Simulation summary

Co4Mn2TiSb in P4/mmm, No. 123 (periodic 1/1 multilayer) was studied in r2SCAN (remark: doubtful), where its net magnetic moment equals 1.38 μB per atom.

Within r2SCAN+rVV10, a 2D form of WS2 (180°-twisted bilayer with S in the hollow position) is found to have an electron affinity of 4.00 eV.

Within PBE, rock salt SrSe is found to have a volume of 31.3 Å³ per atom. Experimentally, it has a volume of 30.23 Å³/atom (diffraction).

Within rev-vdW-DF2, a sheet of MoSeTe (two layers, turned 180°, Te over Se) (remark: doubtful) is found to have an electron affinity of 5.11 eV.

Al2LaSbO6 in P4/mmm (2 + 2 superlattice) was studied in mBJ, where its mean electron effective mass equals 0.61 electron masses.

Within r2SCAN, NaLiTaNbO6 in R3, No. 146 (periodic 1/1 multilayer) is found to have a calculated band gap of 3.60 eV.

Within PBEsol, InAlO3 in Cm, No. 8 is found to have a mean distance from In to its 4 nearest neighbours of 2.084 Å.

Within r2SCAN, HfMoV2O8 in C222, No. 21 (periodic 1/1 multilayer) (remark: doubtful: it includes the strain energy of another functional's geometry) is found to have a formation energy of -2.74 eV per atom.

Within PBEsol, Li2Ag4SnGe in P4/nmm, No. 129 (periodic 2/2 multilayer) is found to have a volume of 16.6 Å³ per atom.

Within rev-vdW-DF2, NbWS3Te in P3m1, No. 156 (periodic 2/2 multilayer) is found to have a density of 6.846 g/cm³, a mean distance to the nearest neighbour of 2.504 Å, a lattice constant a of 3.321 Å, a lattice constant c of 25.41 Å, a mean distance from W to its 6 nearest neighbours of 2.513 Å and a mean distance from Nb to its 6 nearest neighbours of 2.551 Å.

Within LDA, a 2D form of GeScSbSe4 (two monolayers stacked with a 180° twist, selenium above antimony) (remark: doubtful: the gap is so narrow that the bands may be crossed or inverted) is found to have a calculated band gap of 0.09 eV.

Within revTPSS, tetragonal PbTiO3 in P4mm is found to have a hole mass (harmonic mean over directions) of 0.573 m_e.

A sheet of GaSe (two layers, turned 180°, Se over a hollow) was studied in PBE+D3(BJ), where its lattice constant a equals 3.779 Å, its mean distance to the nearest neighbour equals 2.469 Å, its height between the outermost atoms equals 12.75 Å and its spacing of the two layers' centres equals 7.920 Å.

Cs2Ca2Br3Cl3 in P-6m2, No. 187 (periodic 1/1 multilayer) was studied in PBE, where its formation energy equals -2.17 eV per atom.

FeW in Pm-3m (1 + 1 superlattice) was studied in WC, where its density of states within about 0.4 eV of the Fermi level equals 0.970 states/eV per atom, its spin polarisation near the Fermi level equals 42.40 % and its largest spin moment on one atom equals 1.664 μB.

Within r2SCAN+D3(BJ), In2AlGaO6 in R3 (2 + 2 superlattice) is found to have a calculated band gap of 2.54 eV.

TaNbMo2As4 in Pm, No. 6 (periodic 1/1 multilayer) was studied in TPSS (remark: doubtful: it includes the strain energy of another functional's geometry), where its formation energy equals -0.39 eV per atom.

CoNiGe4 in R-3m was studied in PBEsol, where its formation energy equals -0.23 eV per atom.

YNbO4 in P2/c, No. 13 was studied in PBEsol, where its hole mass (harmonic mean over directions) equals 1.701 m_e.

Ta2NbC3 in P-62m, No. 189 was studied in PBEsol, where its formation energy equals -0.24 eV per atom.

Within PBE+D3(BJ), a sheet of InGaSSe (two layers, parallel, S over Se) (remark: doubtful) is found to have an electron affinity of 4.01 eV.

cubic perovskite BaGeO3 was studied in PBEsol+D3(BJ) (remark: doubtful), where its density of states within about 0.4 eV of the Fermi level equals 0.053 states/eV per atom.

Within PBE+D3(BJ), In3GaTeSeS2 in P3m1, No. 156 (periodic 1/1 multilayer) is found to have a calculated band gap of 0.55 eV.

inverse perovskite Sr3SnO was studied in PBE+D3, where its formation energy equals -1.54 eV per atom.

CsAuO in Cmcm, No. 63 was studied in r2SCAN, where its lattice constant a equals 5.834 Å, its lattice constant b equals 10.68 Å, its lattice constant c equals 5.931 Å, its density equals 6.214 g/cm³, its mean distance to the nearest neighbour equals 2.346 Å and its mean distance from Au to its 2 nearest neighbours equals 2.024 Å. As measured, CsAuO (tetragonal, KAgO type, I-4) has a density of 7.21 g/cm³ (X-ray).

Within MS2, CsSnIBr2 perovskite in P4/mmm, No. 123 (remark: doubtful: it includes the strain energy of another functional's geometry) is found to have a formation energy of -1.24 eV per atom.

YBiO2Cl2 in P2_1/m, No. 11 (periodic 4/4 multilayer) was studied in LDA, where its mean distance from Y to its 4 nearest neighbours equals 2.228 Å and its mean distance from Bi to its 4 nearest neighbours equals 2.274 Å.

rock-salt TiN in Fm-3m was studied in LAK, where its volume equals 9.8 Å³ per atom. As measured, it has a volume of 9.51 Å³/atom (diffraction).

Within LDA, L21 Ni2MnIn is found to have a density of states within about 0.4 eV of the Fermi level of 0.695 states/eV per atom, a spin polarisation near the Fermi level of -30.61 % and a largest spin moment on one atom of 3.325 μB. Experiment gives it an ordered moment of 3.7 μB (for Mn, 15 K, XMCD).

Within PBEsol, Fe6NiPt in P4/mmm, No. 123 (periodic 1/1 multilayer) is found to have a density of states within about 0.4 eV of the Fermi level of 1.032 states/eV per atom, a spin polarisation near the Fermi level of -46.53 % and a largest spin moment on one atom of 2.687 μB.

A 2D form of SnSSe (bilayer, 180° twist, Se on top of Se) was studied in PBE+D3(BJ) (remark: doubtful), where its electron affinity equals 5.54 eV.

Within PBEsol, Cd4MgZnN4 in P4/nmm, No. 129 (periodic 2/2 multilayer) is found to have a calculated band gap of 0.00 eV.